Calculated properties

AlAs$_2$Ga$_4$P$_3$ [R3m], (10$\bar{1}$0) biaxial strain, ε$_∥$ = +3%, ε$_⊥$ = 0 | r2SCAN (remark: doubtful) | static relative permittivity 13
rubidium potassium aluminum fluoride RbKAlF$_5$ [Pmmm], shear strain of +3% between the [010] and [100] directions | r2SCAN | static relative permittivity 5
bismuth antimonate [Cmc2$_1$] | r2SCAN | static relative permittivity 44; vs measured: BiSbO4 (C2/c): static permittivity 20.1 (powder, dielectric measurement at 1 MHz)
Ba$_6$S$_2$Se$_3$Te [C2/m], ε$_{biax}$ = -3% in the (001) plane | PBEsol | static relative permittivity 15
AgK$_5$O$_2$Po [P4/mmm] | r2SCAN | static relative permittivity 7
Ag$_3$C$_6$CoN$_6$ [P$\bar{3}$1m] | r2SCAN | static relative permittivity 4
CaO$_6$PbSe [P312] | r2SCAN | static relative permittivity 12
KGaO2 [P63/mmc], on the lattice of KScO2 | r2SCAN+D3(BJ)-ATM | static relative permittivity 19
magnesium zinc telluride MgZnTe$_2$ [Pmc2$_1$], ε$_{biax}$ = -2.4% in the (100) plane | r2SCAN | static relative permittivity 9
AgC$_3$FLa$_2$O$_9$ [P$\bar{6}$m2] | r2SCAN | static relative permittivity 11
hexagonal Al$_4$C$_4$Si, uniaxially strained by +0.75% along [11$\bar{2}$0] | PBEsol | static relative permittivity 16
cesium silver magnesium telluride CsAgMgTe$_2$ [I$\bar{4}$m2] | r2SCAN | static relative permittivity 10
cesium zinc fluoride Cs$_2$ZnF$_4$ [I4/mmm] | PBEsol | static relative permittivity 9
CdCs$_2$SSe [Ima2] | PBEsol | static relative permittivity 10
AlNbO4 [P2/c], -2% biaxial strain in the (100) plane | PBEsol | static relative permittivity 21; vs measured: unstrained AlNbO4 (C2/m): static permittivity 12 (ceramic, at microwave frequency)
LiNbO3-type ZnGeO3 [R3c], -2% uniaxial strain along [11-20] | PBEsol | static relative permittivity 18
strontium barium telluride Sr$_4$BaTe$_5$ [I4/mmm] | PBEsol | static relative permittivity 12
magnesium cadmium tin phosphide MgCdSn$_2$P$_4$ [I$\bar{4}$] | PBEsol (remark: doubtful) | static relative permittivity 13
potassium tantalum niobium oxide K$_2$TaNbO$_6$ [Imm2], ε$_{biax}$ = +1% in the (010) plane | r2SCAN | static relative permittivity 59; vs measured: KTa0.50Nb0.50O3 (alloy): static permittivity 290 (at 12.5 GHz, 350 nm film on R-plane sapphire, resonant cavity)
tetragonal yttrium oxyfluoride | r2SCAN | static relative permittivity 14
osmium antimonide OsSb$_4$ [C222$_1$] | r2SCAN (remark: doubtful) | static relative permittivity 35
cesium copper cadmium sulfide CsCuCdS$_2$ [Cmme] | PBEsol | static relative permittivity 12
Ag$_2$MgS$_4$Si [I$\bar{4}$2m] | r2SCAN+D3(BJ) | static relative permittivity 8
Be$_2$N$_3$SbSi$_2$ [C2] | PBEsol | static relative permittivity 12